Calculated properties

OsBeGe (space group No. 43)
functional: HSE06
calculated smallest valence-to-conduction band separation at the same k-point: 1.59 eV
calculated band gap with SOC: 1.40 eV

Li$_{6}$RhH$_{8}$ (space group No. 225)
functional: PBEsol
ΔH$_{f}$: -0.45 eV per atom

Cs$_{2}$PbGe (space group No. 110), (001) face
functional: r²SCAN
E$_{surf}$: 0.21 J/m²

CeHf$_{3}$Zr$_{4}$O$_{16}$ (space group No. 119)
functional: r²SCAN
ε$_{s}$: 54.1

Be2Ga4Sn2SiO14 (space group P1)
functional: HSE06
ρ$_{calc}$: 5.94 g/cm³
energy above the lowest-energy combination of other phases: 35 meV/atom

MnCu$_{3}$ (space group No. 194)
functional: r2SCAN, at 300 K with vibrations
phonon-corrected volume V at 300 K from the r2SCAN meta-GGA: 12.54 Å³ per atom

Hf3NbNi2 (space group Fd-3m)
functional: r²SCAN
magnetization M: 0.00 Bohr magnetons per atom

pyrochlore Sc$_{2}$Si$_{2}$O$_{7}$ (space group No. 227), (110) face
functional: r²SCAN
E$_{surf}$: 1.36 J/m²

FeOCl-type ZrNI
functional: rev-vdW-DF2
average volume per atom: 24.3 Å³ per atom

LiOH (space group No. 129)
functional: r2SCAN+rVV10
ρ$_{calc}$: 1.56 g/cm³
energy above the lowest-energy combination of other phases: 7 meV/atom
atomisation energy per atom: 3.93 eV per atom
measured: density 1.4 g/cm³, cohesive energy 1111.1 kJ/mol (standard enthalpy of atomisation at 298 K)

CaMgMn$_{2}$O$_{4}$ (space group No. 7)
functional: r2SCAN, with HSE06's ε∞
maximum phonon frequency ω$_{max}$ at Γ (with NAC): 628 cm-1

Mn5Si3-type Y$_{5}$Si$_{3}$
functional: r2SCAN+rVV10, from the optical spectrum
intraband plasma energy ħω_p: 1.75 eV

ordered ZnGe$_{0.5}$Si$_{0.5}$P$_{2}$ (space group No. 82)
functional: HSE06
calculated smallest valence-to-conduction band separation at the same k-point: 2.09 eV
ρ$_{calc}$: 3.76 g/cm³
energy above the lowest-energy combination of other phases: 0 meV/atom

high-temperature La$_{2}$WO$_{6}$
functional: r²SCAN
average volume per atom: 15.1 Å³ per atom
measured: volume 15.04 Å³/atom (298 K, diffraction)

Ta$_{2}$O$_{3}$F$_{3}$ (space group No. 166)
functional: r²SCAN
current spin polarisation (positive for majority spin): 0.00 %
lowest plasma frequency ω$_{p}$ along any direction: 2.93 eV
ω$_{p}$ (maximum over directions): 3.76 eV
resistivity–mean free path product: 19.8 10⁻¹⁶ Ω m²
ρλ figure of merit along the optimum axis: 17.9 10⁻¹⁶ Ω m²
product of bulk resistivity and mean free path along the least favourable axis: 25.3 10⁻¹⁶ Ω m²

Ru$_{7}$IrO$_{16}$ (space group No. 71), (010) face
functional: r²SCAN
E$_{surf}$: 1.32 J/m²